formula  space group  case  method  remark  result  measured
Cr₂AsBr₂I  Pmm2  -  LDA  -  net magnetic moment μ 1.00 Bohr magnetons per atom  -
intermetallic MnFe₂Ni₉  P-3m1  +4.5% biaxial strain in the (0001) plane  PET-OMat-S (machine-learned potential)  -  mean atomic volume 11.8 Å^3/atom  -
GeSi3  P3m1  +2.4% biaxial strain in the (0001) plane  Tersoff (force field)  -  strain energy E_s 14.82 meV per atom; average in-plane stress (tensile positive) 4.637 GPa  -
GaBP2  R3m  -4.5% biaxial strain in the (0001) plane, other dimensions held  PET-OMat-S+D3(BJ) (machine-learned potential)  -  strain energy E_s 50.87 meV per atom; average in-plane stress (tensile positive) -12.73 GPa  -
NbSi₅C₆  P3m1  -0.8% biaxial strain in the (0001) plane  GFN1-xTB (tight binding)  -  electronic DOS in a window of about ±0.4 eV centered on the Fermi energy 0.297 states/eV per atom; strain energy E_s 1.981 meV per atom; average in-plane stress (tensile positive) -3.501 GPa  -
sodium lanthanum titanium oxide (NaLaTi₂O₆)  P4/mmm  +1% biaxial strain in the (110) plane  GGA-PBE  -  mean atomic volume 12.1 Å^3/atom  -
InAlP2  P-4m2  +1.6% biaxial strain in the (001) plane, other dimensions held  LDA  -  calculated bandgap energy 1.54 eV  In0.5Al0.5P (zincblende random alloy, F-43m): smallest direct gap = 2.6 eV (film, low-temperature optical absorption)
intermetallic TaTiW₂  Pmmm  -  rSCAN  doubtful: it includes the strain energy of another functional's geometry  enthalpy of formation 0.00 eV atom⁻¹  -
Si5Ge3  P-43m  +1.2% biaxial strain in the (111) plane  Tersoff (force field)  -  mean atomic volume 21.3 Å^3/atom  -
Sn₂GeC  Pmm2  -  GGA-PBE  -  enthalpy of formation 0.61 eV atom⁻¹  -
Ga3B2N5  I-4m2  +1.5% shear strain between [001] and [110]  LAK  -  m_e* 0.33 m_e  -
zinc-blende ZnS  F-43m  -  GW (G₀W₀@LDA)  -  calculated bandgap energy 3.47 eV  band gap = 3.7 eV (295 K, optical transmission)
ordered ScGa₀.₅Al₀.₅O₃  R3  +3% biaxial strain in the (0001) plane, other dimensions held  LDA  -  m_e* 2.15 m_e  -
ordered In₀.₅Ga₀.₅S₀.₂₅Se₀.₇₅  -  2D form, +1.5% biaxial strain in its plane  GGA-PBEsol  -  strain energy E_s 3.183 meV per atom; mean in-plane stress (σ_xx + σ_yy)/2 (negative in compression) 1.131 N/m  -
zinc-blende BP  F-43m  +2.25% biaxial strain in the (001) plane  GFN1-xTB (tight binding)  -  minimum optical phonon frequency ω_min at the Γ point (imaginary modes negative) 754.6 cm-1  -
FeGe2Te2Se  P1  -  PET-OMat-S (machine-learned potential)  not the ground state  enthalpy of formation 0.02 eV atom⁻¹  -
HfO2  P42/nmc  at 12 GPa  LDA  -  calculated bandgap energy 4.39 eV  HfO2 (phase not stated) at ambient pressure: band gap = 6.0 eV
magnesium cadmium oxide (Mg₄Cd₃O₇)  R-3m  -  SevenNet-l3i5 (machine-learned potential)  -  mean atomic volume 11.3 Å^3/atom  -
barium calcium titanium oxide (BaCa₂Ti₃O₉)  Cmmm  +0.5% biaxial strain in the (100) plane  rigid-ion Morse (force field)  -  mean atomic volume 12.0 Å^3/atom  -
RuPtGeSi  P2₁  -1.5% biaxial strain in the (010) plane  GGA-PBE  -  d_max from Ge to its first coordination shell 3.133 Å; relative change in the (010) interplanar spacing 1.945 %  -
KCdCO₃F  P-6m2  -  PET-OMat-S (machine-learned potential)  -  mean atomic volume 14.7 Å^3/atom  volume = 14.44 Å³/atom (293 K, diffraction)
ordered Sn₀.₇₅Ge₀.₂₅O  Cm  -  rev-vdW-DF2  -  calculated minimum direct band gap 1.722 eV  -
ordered Sn₀.₂₅Ge₀.₇₅S  Pm  -  GW (G₀W₀@PBE)  -  calculated minimum direct band gap 1.561 eV  Sn0.25Ge0.75S (Pnma): smallest direct gap = 1.43 eV (nanostructure, diffuse reflectance)
ordered NaTa₀.₅Nb₀.₅O₃  R3  -1% biaxial strain in the (0001) plane  HSE06@PBE  -  calculated bandgap energy 4.59 eV  -
ordered CuGa₀.₅Al₀.₅O₂  Pnnm  -1.5% biaxial strain in the (001) plane  HSEsol  -  calculated minimum direct band gap 3.204 eV  -
tantalum sulfide (TaS₂)  -  2D form, +3% biaxial strain in its plane  PET-MAD-S 1.6 (machine-learned potential)  -  strain energy E_s 14.70 meV per atom; mean in-plane stress (σ_xx + σ_yy)/2 (negative in compression) 2.459 N/m  -
ordered PtRuGe₀.₅Si₁.₅  Pm  -  PET-OMat-S (machine-learned potential)  -  mean atomic volume 14.8 Å^3/atom  -
TiNb₂CN₂  I4mm  +1.6% uniaxial strain along [001]  PET-OMat-S (machine-learned potential)  -  mean atomic volume 10.9 Å^3/atom  -
Li2HfMoO6  R3  +1.6% biaxial strain in the (0001) plane  GGA-PBEsol  -  a-axis lattice constant 5.298 Å; lattice constant c 14.05 Å; mass density 5.606 g/cm^3; average nearest-neighbor distance ⟨d_NN⟩ 1.946 Å; shortest O–X distance (X in the first shell) 1.830 Å; d_max from O to its first coordination shell 2.112 Å  -
Zn2AsBr  R3m  +2.25% shear strain between [0001] and [1-100]  LDA  -  strain energy E_s 0.329 meV per atom; tangential stress 0.194 GPa  -
ZrSiO₄  Amm2  -  LDA  -  mean atomic volume 22.8 Å^3/atom  ZrSiO4 (I41/amd): volume = 10.99 Å³/atom (diffraction)
NbMo3S7Se  Pm  -3% biaxial strain in the (001) plane  rev-vdW-DF2  -  electronic DOS in a window of about ±0.4 eV centered on the Fermi energy 0.352 states/eV per atom; strain energy E_s 28.42 meV per atom; average in-plane stress (tensile positive) -8.294 GPa  -